{"formula": "KAgAu2Se2", "sg": "C2/m", "xc": "r2SCAN+D3(BJ)-ATM", "E_f [eV/atom]": -0.47}
{"formula": "Mg4ZnCd3Hg4", "sg": "P-43m", "xc": "DFT-r2SCAN", "E_f [eV/atom]": 0.00}
{"formula": "ZrNiGe", "sg": "P63mc", "xc": "PET-OMat-S (machine-learned potential)", "E_f [eV/atom]": -0.78}
{"formula": "tetragonal BaAgPO4", "sg": "I-4", "xc": "DFT-PBEsol", "E_f [eV/atom]": -2.14}
{"formula": "monoclinic Ta5Au", "sg": "C2/m", "xc": "PET-OMat-S (machine-learned potential)", "E_f [eV/atom]": -0.06}
{"formula": "BeCu2GeTeSe3", "sg": "P1", "xc": "DFT-PBEsol", "E_f [eV/atom]": -0.30}
{"formula": "monoclinic MgGeN2O8", "sg": "C2/m", "xc": "DFT (LDA)", "remark": "doubtful: it includes the strain energy of another functional's geometry", "E_f [eV/atom]": -1.07}
{"formula": "Ga3Al2N3P2", "sg": "R3m", "xc": "DFT-HSE06", "E_f [eV/atom]": -0.49}
{"formula": "tetragonal Zn2SiO4", "sg": "I-42m", "measured": "Zn2SiO4 (R-3): formation enthalpy = -1643 kJ/mol (298 K, Kubaschewski's thermochemical tables)", "xc": "DFT-r2SCAN", "E_f [eV/atom]": -2.23}
{"formula": "monoclinic PbZn3TeSSe2", "sg": "Cm", "xc": "DFT-r2SCAN", "E_f [eV/atom]": -0.64}
{"formula": "orthorhombic YAuOS", "sg": "Cmme", "xc": "MACE-MPA-0+D3(BJ) (machine-learned potential)", "E_f [eV/atom]": -2.05}
{"formula": "tetragonal MgLuNO", "sg": "P4/mmm", "xc": "r2SCAN+rVV10", "E_f [eV/atom]": -2.49}
{"formula": "monoclinic GeO2", "sg": "C2/m", "measured": "GeO2 (phase not stated): formation enthalpy = -128.6 kcal/mol (298 K)", "xc": "DFT-r2SCAN", "E_f [eV/atom]": -1.77}
{"formula": "HfTaSi2C4", "sg": "P3m1", "xc": "TPSS", "remark": "doubtful: it includes the strain energy of another functional's geometry", "E_f [eV/atom]": -0.12}
{"formula": "trigonal TiPtS2Se2", "sg": "P-3m1", "xc": "rVV10", "E_f [eV/atom]": -0.78}
{"formula": "tetragonal BaPdZn3", "sg": "I4mm", "xc": "vdW-DF", "remark": "doubtful: it includes the strain energy of another functional's geometry", "E_f [eV/atom]": -0.47}
{"formula": "tetragonal Sc2S", "sg": "P4/nmm", "xc": "DFT-HSE06", "E_f [eV/atom]": -1.38}
{"formula": "rhombohedral Pt3Ag5", "sg": "R-3m", "xc": "DFT-HSE06", "E_f [eV/atom]": -0.04}
{"formula": "orthorhombic Ti2PtPdSi2", "sg": "Pmn21", "xc": "LAK", "remark": "doubtful: it includes the strain energy of another functional's geometry", "E_f [eV/atom]": -0.89}
{"formula": "monoclinic Ti4RuPtSi4", "sg": "C2/m", "xc": "DFT (LDA)", "remark": "doubtful: it includes the strain energy of another functional's geometry", "E_f [eV/atom]": -0.81}
{"formula": "In6Se3S", "sg": "Pm", "xc": "N12", "E_f [eV/atom]": -0.25}
{"formula": "NbTe", "sg": "P63/mmc", "xc": "DFT-PBEsol", "E_f [eV/atom]": -0.19}
{"formula": "Nb4AuZnC2", "sg": "P-6m2", "xc": "DFT (LDA)", "remark": "doubtful: it includes the strain energy of another functional's geometry", "E_f [eV/atom]": -0.43}
{"formula": "rhombohedral Ge3H12GaN", "sg": "R3m", "xc": "r2SCAN+D3(BJ)", "E_f [eV/atom]": 0.08}
{"formula": "trigonal BaY2Se3", "sg": "P-3m1", "xc": "DFT-r2SCAN", "E_f [eV/atom]": -2.13}
{"formula": "tetragonal Cd4GeS5", "sg": "I4/mmm", "xc": "rev-vdW-DF2", "remark": "doubtful: it includes the strain energy of another functional's geometry", "E_f [eV/atom]": -0.63}
{"formula": "orthorhombic K2PtSe2", "sg": "Cmc21", "xc": "DFT-r2SCAN", "E_f [eV/atom]": -1.06}
{"formula": "BaZn4La", "sg": "F-43m", "xc": "PET-OMat-S (machine-learned potential)", "E_f [eV/atom]": -0.18}
{"formula": "trigonal ordered Sn1.25Si0.75C", "sg": "P3m1", "xc": "DFT-PBEsol", "E_f [eV/atom]": 0.47}
{"formula": "Sc2GaC", "sg": "P63/mmc", "xc": "rev-vdW-DF2", "E_f [eV/atom]": -0.60}
{"formula": "Cs4Mg2Cd2As3P", "sg": "Fmm2", "xc": "SCAN", "remark": "doubtful: it includes the strain energy of another functional's geometry", "E_f [eV/atom]": -0.65}
{"formula": "hexagonal NiCN2", "sg": "P-6m2", "xc": "DFT-r2SCAN", "E_f [eV/atom]": 0.03}